With PBEsol, we obtain for CsAg3Te2 (C2/m) a mean atomic volume of 36.9 Å³/atom.

Calculations on Ca4Pt2Pd (R-3m) with r2SCAN+SOC yield a mean atomic volume of 23.8 Å³/atom.

Calculations on Ga$_4$InPSb$_4$ (R3m) with PET-OMat-S (machine-learned potential) yield a mean atomic volume of 29.4 Å³/atom.

Calculations on Be3SeS2 (C2/m) with PET-OMat-S+D3(BJ) (machine-learned potential) yield a mean atomic volume of 16.1 Å³/atom.

With PET-OMat-S (machine-learned potential), we obtain for Ni7Ge2Si (I4/mmm) a mean atomic volume of 12.4 Å³/atom.

Calculations on AgYS$_2$ (P$\bar{4}$2$_1$m) with PBEsol yield a mean atomic volume of 21.0 Å³/atom.

With PET-OMAD-S (machine-learned potential), we obtain for CuSrBaGe (R3m) a mean atomic volume of 34.4 Å³/atom.

With PBEsol, we obtain for Bi$_2$SnCe (C2/m) a mean atomic volume of 27.5 Å³/atom.

With PBEsol, we obtain for Sn$_2$CuPdLa (P4/nmm) a mean atomic volume of 21.6 Å³/atom.

Calculations on TcRb$_2$Br$_2$I$_4$ (C2/m) with CHGNet 0.3.0 (machine-learned potential) yield a mean atomic volume of 41.3 Å³/atom.

With PBEsol, we obtain for Sb$_6$Te$_3$Se (Pm) a mean atomic volume of 29.6 Å³/atom.

With HSE06, we obtain for monoclinic Ga2SeSTe (Cc) a mean atomic volume of 27.8 Å³/atom.

Calculations on NiCuBaP$_4$ (I$\bar{4}$m2) with SOGGA yield a mean atomic volume of 17.5 Å³/atom.

Calculations on Ge$_4$Te$_3$SSe$_4$ (P1) with rev-vdW-DF2 yield a mean atomic volume of 29.4 Å³/atom.

With HSE06, we obtain for Rb2ZrCl4Br2 (I4/m) a mean atomic volume of 33.3 Å³/atom.

With r2SCAN, we obtain for BiSrK (P4/nmm) a mean atomic volume of 46.1 Å³/atom.

Calculations on MoCrCN (P3m1) with r2SCAN yield a mean atomic volume of 9.2 Å³/atom.

Calculations on Ga$_3$Al$_3$AgSr (P4mm) with rMS-RPBEl yield a mean atomic volume of 20.7 Å³/atom.

With r2SCAN, we obtain for Pb$_2$Si$_4$CGe$_5$ (R3) a mean atomic volume of 20.9 Å³/atom.

Calculations on NiPtF$_2$ (R$\bar{3}$m) with r2SCAN yield a mean atomic volume of 15.1 Å³/atom.

With HSE06, we obtain for Al$_2$GaP$_3$ (C222$_1$) a mean atomic volume of 20.5 Å³/atom.

In experiments on Ni2Si (P63/mmc), the volume is 10.22 Å³/atom (diffraction). With OFR2, we obtain for Ni$_2$Si (dinickel silicide) (P$\bar{6}$2m) a mean atomic volume of 10.6 Å³/atom.

Calculations on Sn$_3$GeSi$_9$C (Cm) with r2SCAN yield a mean atomic volume of 21.1 Å³/atom.

Calculations on FeNbP (Pnma) with HISS yield a mean atomic volume of 12.2 Å³/atom.

Calculations on NbAsSe$_5$ (P2$_1$/m) with r2SCAN+D3(BJ) yield a mean atomic volume of 22.8 Å³/atom.

With rVV10, we obtain for SnGeTe (P2$_1$/m) a mean atomic volume of 33.2 Å³/atom.

With r2SCAN+SOC, we obtain for Ag$_2$Au$_6$Ge (Cmmm) a mean atomic volume of 17.8 Å³/atom.

With HSE06, we obtain for WCoRh7 (Fmm2) a mean atomic volume of 13.6 Å³/atom.

Calculations on Sn$_2$GaNiAg$_2$La$_3$ (Amm2) with SevenNet-l3i5 (machine-learned potential) yield a mean atomic volume of 24.8 Å³/atom.

With PET-MAD-S 1.6+D3(BJ) (machine-learned potential), we obtain for KFr$_3$Cl$_4$ (Cmmm) a mean atomic volume of 40.9 Å³/atom.

Calculations on NbScC$_2$ (P6$_3$/mmc) with PET-MAD-S 1.6 (machine-learned potential) yield a mean atomic volume of 11.9 Å³/atom.

Calculations on W$_4$Fe$_6$V$_6$ZrHf$_7$ (R3m) with r2SCAN yield a mean atomic volume of 16.1 Å³/atom.